DFT results

With GGA-PBEsol, we obtain for the indium gallium nitride InGaN2 (space group R3m) (ε_[0001] = +0.5%, uniaxial) a mean lateral strain ε_lat of -0.119 %.
With DFT-LDA, we obtain for intermetallic TiCoBi (space group F-43m) a mean atomic volume of 17.0 Å^3/atom.
Calculations on CuAlTe2 (copper aluminum ditelluride) (space group R-3m) with GGA-PBEsol yield a mean atomic volume of 28.0 Å^3/atom.
Calculations on antifluorite sodium sulfide (space group Fm-3m) with PW91 yield an effective mass of electrons of 0.29 m_0.
Calculations on Ti2CS (space group P63/mmc) with PW91 yield a D(E) averaged from about 0.2 eV below to about 0.2 eV above E_F of 0.267 states/eV per atom.
With GGA-PBEsol, we obtain for HfSiC2 (space group R3m) a lattice parameter a of 3.288 Å, a unit-cell edge length c of 16.71 Å, a density of 7.339 g cm⁻³, an average nearest-neighbor distance of 1.965 Å, a shortest Si nearest-neighbour distance of 1.888 Å and a longest Si–neighbour distance in the first coordination sphere of 1.983 Å.
With DFT-LDA, we obtain for Ti2AlC MAX phase (space group P63/mmc) (at 5 GPa) a D(E) averaged from about 0.2 eV below to about 0.2 eV above E_F of 0.328 states/eV per atom.
With DFT-LDA, we obtain for zinc-blende beryllium sulfide (space group F-43m) (under 3 GPa pressure) a harmonic average of the effective mass of holes over crystal directions of 0.443 m_0.
Calculations on Ca2ZnP2 (space group I4/mmm) with PBEsol+D3 yield a C11 of 96.22 GPa, a C12 of 40.58 GPa, a C13 of 6.94 GPa, a C33 of 111.5 GPa and a C44 of -41.67 GPa.
In the lab, Sb (R-3m) at ambient pressure shows a C44 of 39.5 GPa (295 K, quoted from Pace et al.). In the lab, Sb (rhombohedral, R-3m) at ambient pressure shows a longitudinal speed of sound of 3140 m/s (293 K) and a Debye temperature of 200 K (298 K, calorimetric). In the lab, Sb (α-As type, R-3m) at ambient pressure shows a Poisson's ratio of 0.25 and a transverse speed of sound of 1800 m/s, or 1.8 km/s. Calculations on rhombohedral Sb (space group R-3m) (at 2 GPa) with PET-OMAD-S (machine-learned potential) yield a C44 of 37.50 GPa, a ν (Hill average) of 0.277, an isotropic aggregate V_P of 3.584 km s⁻¹, a polycrystalline transverse sound velocity of 1.992 km s⁻¹ and a Debye temperature from elastic constants of 216.5 K.
Calculations on cubic zinc selenide (biaxially strained by -1% in the (111) plane) with PET-OMat-S+D3(BJ) (machine-learned potential) yield an elastic strain energy of 1.797 meV/atom and a ⟨σ_∥⟩ (tension positive) of -1.300 GPa.
Calculations on C1 P1 V1 W1 (space group R3m) with RPBE yield a D(E) averaged from about 0.2 eV below to about 0.2 eV above E_F of 0.537 states/eV per atom and an average Fermi velocity of 3.349 10⁵ m/s.